According to DFT (PBEsol), Ag (R-3m) has an atomic volume of 16.6 A^3/atom. In experiments on Ag (Fm-3m), the volume is 17.06 Å³/atom (diffraction).
At the PBE+D3(BJ) level, ordered AlAs0.5Sb0.5 (R3m, rhombohedral) ((0001) biaxial strain, ε = -1.5%) shows an atomic volume of 25.4 A^3/atom.
At the SevenNet-l3i5 (machine-learned potential) level, brookite O2Ti shows an atomic volume of 11.0 A^3/atom. Experimentally, it has a volume of 10.72 Å³/atom (diffraction).
At the PET-OMAD-S (machine-learned potential) level, Cu2As2S3TeSe2 (Cm) shows an atomic volume of 23.2 A^3/atom.
According to optB88-vdW, F2H2LiLu (R3m, rhombohedral) has an atomic volume of 12.1 A^3/atom.
According to DFT (PBEsol), MnSe2 (Pa-3, cubic) has an atomic volume of 16.2 A^3/atom.
According to DFT (LDA), ordered SnS1.5Se0.5 (Pm, monoclinic) ((100) biaxial strain, ε = +1%) has an atomic volume of 22.7 A^3/atom.
At the GFN1-xTB (tight binding) level, AsGa3In2P4 (Imm2, orthorhombic) ((010) biaxial strain, ε = -0.8%) shows an atomic volume of 23.5 A^3/atom.
At the PET-OMat-S+D3(BJ) (machine-learned potential) level, Al2GaSb5Sc2 (Cm, monoclinic) (ordered Cm structure with 50% unlike-atom pairs) shows an atomic volume of 31.1 A^3/atom.
At the DFT (PBEsol) level, N6NbTi5 (C2/m, monoclinic) ((001) biaxial strain, ε = -3%) shows an atomic volume of 9.1 A^3/atom.
According to DFT (r2SCAN), CoNiSi4 (R-3m, rhombohedral) (under 2.5 GPa pressure) has an atomic volume of 12.5 A^3/atom.
At the DFT (PBEsol) level, CdGeH2O4 (Pm, monoclinic) shows an atomic volume of 8.9 A^3/atom.
At the DFT (r2SCAN) level, HfZrTa2O8 (Pm) (-1.5% uniaxial strain along [100]) shows an atomic volume of 11.0 A^3/atom.
According to PBEsol+D3(BJ), ordered Cd0.5Hg0.5Se (P-4m2, tetragonal) has an atomic volume of 27.7 A^3/atom.
According to PET-OMat-S (machine-learned potential), PW (P-6m2, hexagonal) ((0001) biaxial strain, ε = -3%) has an atomic volume of 14.0 A^3/atom. Measurements on unstrained PW (Pnma) find a volume of 14.39 Å³/atom (diffraction).
At the DFT (PBE) level, PdFeZn2 (P4/mmm) shows an atomic volume of 13.7 A^3/atom.
At the DFT (PBE) level, Cd6SeTe6Zn (Cm, monoclinic) shows an atomic volume of 34.3 A^3/atom.
According to rigid-ion Morse (force field), SrTiO3 (P63/mmc) has an atomic volume of 12.6 A^3/atom. In experiments on SrTiO3 (Pm-3m), the volume is 11.85 Å³/atom (diffraction).
According to r2SCAN+rVV10, ordered WS1.5Se0.5 (P-3m1, trigonal) has an atomic volume of 18.7 A^3/atom.
According to CHGNet 0.3.0+D3(BJ) (machine-learned potential), LiMoO8P2 (P2_1/c, monoclinic) has an atomic volume of 11.9 A^3/atom.
According to DFT (LDA), AlIn3N4 (Cm) (-1.5% biaxial strain in the (010) plane) has an atomic volume of 13.6 A^3/atom.
At the SevenNet-0 (machine-learned potential) level, MoV3 (Fm-3m, cubic) shows an atomic volume of 14.0 A^3/atom.
According to DFT (PBEsol), GeHf2O6 (C2, monoclinic) has an atomic volume of 16.7 A^3/atom.
At the DFT (PBEsol) level, Hf3N8Si3 (R3, rhombohedral) (uniaxial strain ∥ [1-100]: +0.5%) shows an atomic volume of 11.5 A^3/atom.
According to DFT (PBE), HfSe4Sn (R-3m, rhombohedral) has an atomic volume of 25.4 A^3/atom.
At the PET-OMAD-S (machine-learned potential) level, BRbSe3 (P2_1/c, monoclinic) shows an atomic volume of 26.5 A^3/atom. When BRbSe3 (P21/c) is measured, the volume is 26.77 Å³/atom (diffraction).
According to DFT (PBE), CuZn (R-3m) (+1.5% biaxial strain in the (0001) plane) has an atomic volume of 13.3 A^3/atom. Experiment gives unstrained CuZn (Pm-3m) a volume of 12.77 Å³/atom (diffraction).
At the DFT (PBE) level, CaFCl (P63/mmc) (+2% biaxial strain in the (11-20) plane) shows an atomic volume of 19.1 A^3/atom. Measurements on unstrained CaFCl (P4/nmm) find a volume of 17.23 Å³/atom (diffraction).
At the DFT (PBE) level, GeN8Si2Sn2Zr (Pm, monoclinic) (uniaxial strain ∥ [001]: -4.5%) shows an atomic volume of 13.8 A^3/atom.
At the MACE-MPA-0+D3(BJ) (machine-learned potential) level, ordered Sn0.5Ge0.5O2 (Pmn2_1, orthorhombic) (uniaxial strain ∥ [100]: +1.5%) shows an atomic volume of 11.0 A^3/atom.
At the PET-OMat-S (machine-learned potential) level, Mn3CuAs2 (P4mm) shows an atomic volume of 13.9 A^3/atom.
According to DFT (PBE), CoRh (R-3m, rhombohedral) ((11-20) biaxial strain, ε = +1.2%) has an atomic volume of 13.1 A^3/atom.